DFT results

HSE06@PBE gives cubic PtSnS (space group P213) a calculated smallest direct gap of 1.295 eV.
MACE-MPA-0 (machine-learned potential) predicts that rhombohedral Li7TaO6 (space group R3) (-1.5% uniaxial strain along [0001]) has an energy relative to the unstrained cell of 0.939 meV/atom and a uniaxial stress, positive in tension of -2.078 GPa.
DFT (PBEsol) predicts that rhombohedral AuAl (space group R-3m) has a bulk modulus of 117 GPa.
DFT (PBE) predicts that cotunnite-type CaH2 (remark: without LO-TO splitting) has a highest zone-center phonon of 1122 cm-1.
PET-OMat-S (machine-learned potential) gives tetragonal SrMnP2 (space group P4/nmm) (remark: not the ground state) a volume of 19.0 Å³/atom.
TPSS predicts that cubic BaSnO3 (space group Pm-3m) (started as R3m) (remark: doubtful: it includes the strain energy of another functional's geometry) has an energy relative to the Pm-3m structure of -0.22 meV/atom.
DFT (PBEsol) gives TlAlSb2 (space group P-4m2) (+3% shear strain between [100] and [001]) a mean distance to the nearest neighbour of 2.724 Å, a shortest distance from Tl to its first shell of neighbours of 2.842 Å and a longest distance from Tl to its first shell of neighbours of 2.867 Å.
DFT (PBE) gives tetragonal Hf4Ni3P8 (space group P-4m2) a formation energy of -0.91 eV/atom.
DFT (PBE) gives tetragonal TaRuGe (space group P4/nmm) a density of 12.10 g/cm³, a mean distance to the nearest neighbour of 2.534 Å, a lattice constant a of 3.817 Å, a lattice constant c of 6.682 Å and a mean distance from the Ru site to its 9 nearest neighbours of 2.763 Å.
GFN1-xTB (tight binding) gives hexagonal TiMoS4 (space group P-6m2) (remark: doubtful: it relaxed to a cell whose proportions differ from the given one's by over 8%) an elastic constant C33 of 81.52 GPa, an elastic constant C44 of 3.41 GPa and a Poisson's ratio (Hill average) of 0.349.
DFT (PBE) predicts that tetragonal Ca2SbTaO6 (space group P4/mmm) has a formation energy of -2.28 eV/atom.
DFT-LDA gives rock-salt SnSe (space group Fm-3m) a volume of 25.5 Å³/atom. As measured, SnSe (Fm-3m) has a volume of 27.27 Å³/atom (diffraction).
PBE+D3(BJ) gives hexagonal InVP2Br2 (space group P-6m2) a density of states within about 0.2 eV of the Fermi level of 0.583 states/eV per atom.
MACE-MPA-0 (machine-learned potential) predicts that trigonal AgCu2Au (space group P3m1) has a volume of 15.3 Å³/atom.
CHGNet 0.3.0 (machine-learned potential) predicts that tetragonal Ca2VNbO6 (space group P4/mmm) has a lowest optical phonon at the zone centre (negative if imaginary) of -159.6 cm⁻¹.
DFT (r2SCAN) predicts that monoclinic SnWO5 (space group Pm) (remark: doubtful: it includes the strain energy of another functional's geometry) has a formation energy of -1.95 eV/atom.
vdW-DF2 gives rock-salt BaSe (at 0.5 GPa) a calculated smallest direct gap of 2.723 eV. When BaSe (NaCl structure, Fm-3m) at ambient pressure is measured, the smallest direct gap is 3.66 eV (2 K, at X).
DFT (PBE) gives monoclinic ordered Mg0.8Zn0.2Se (space group C2/m) a density of 4.497 g/cm³, a mean distance to the nearest neighbour of 2.723 Å, a lattice constant a of 12.85 Å, a lattice constant b of 3.876 Å, a lattice constant c of 9.492 Å and a β of the conventional cell of 119.4 °.
DFT-LDA predicts that SnReS2Se2 (space group P3m1) has a formation energy of -0.23 eV/atom.
MACE-MPA-0 (machine-learned potential) gives KLiNb2O6 (space group R3) (-2% biaxial strain in the (0001) plane) a volume of 14.8 Å³/atom.
SevenNet-l3i5+D3(BJ) (machine-learned potential) gives CaMg2N2 (space group P-3m1) a shear modulus (Hill average) of 75.47 GPa, a Young's modulus (Hill average) of 185.6 GPa, an elastic constant C11 of 220.0 GPa, an elastic constant C12 of 74.86 GPa, an elastic constant C13 of 60.44 GPa and an elastic constant C33 of 200.0 GPa.
DFT (PBEsol) predicts that rhombohedral AlIn3NSb3 (space group R3m) (-1.2% biaxial strain in the (0001) plane) has a lattice constant a of 8.383 Å, a lattice constant c of 10.49 Å, a density of 5.859 g/cm³, a mean distance to the nearest neighbour of 2.318 Å, a shortest distance from In to its first shell of neighbours of 2.253 Å and a longest distance from In to its first shell of neighbours of 2.253 Å.
MACE-MPA-0+D3(BJ) (machine-learned potential) predicts that rhombohedral InGaSSe (space group R3m) (-1.6% biaxial strain in the (0001) plane) has a volume of 25.5 Å³/atom.
HSE06@PBE predicts that monoclinic In3AlGaAs5 (space group Cm) (+0.5% uniaxial strain along [010]) has a calculated smallest direct gap of 0.843 eV.
PBE+D3 predicts that Cd2ZnSTe2 (space group Imm2) (-2% biaxial strain in the (001) plane) has a volume of 29.0 Å³/atom.
GFN1-xTB (tight binding) gives monoclinic AlB3As4 (space group C2/m) (remark: doubtful: the gap is so narrow that the bands may be crossed or inverted) a calculated smallest direct gap of 0.064 eV.
DFT (r2SCAN) gives hexagonal ZrCo6Ge4Si2 (space group P-6m2) a volume of 12.5 Å³/atom.
PET-OMat-S (machine-learned potential) predicts that Ta8Nb2C5 (space group C2/m) (+4.5% uniaxial strain along [100]) has a volume of 14.2 Å³/atom.
DFT-LDA gives ZB GaAs a calculated band gap of 0.43 eV. When GaAs (F-43m) is measured, the band gap is 1.5 eV (zincblende).
DFT (PBEsol) gives trigonal Na2PdC2 (space group P-3m1) (+2.4% biaxial strain in the (0001) plane, other dimensions held) (remark: doubtful) a hole mass (harmonic mean over directions) of 0.730 m_e.
GFN1-xTB (tight binding) gives rhombohedral Ge5Si9 (space group R3m) (+1.5% uniaxial strain along [0001], other dimensions held) a hole mass (harmonic mean over directions) of 0.225 m_e, an energy relative to the unstrained cell of 2.309 meV/atom and a uniaxial stress, positive in tension of 2.141 GPa.
DFT (PBE) predicts that rhombohedral AgCrSe2 (space group R3m) has a largest spin moment on one atom of 2.834 μB. Experimentally, AgCrSe2 (R3m) has an ordered moment of 2.7 μB (for Cr, neutron diffraction).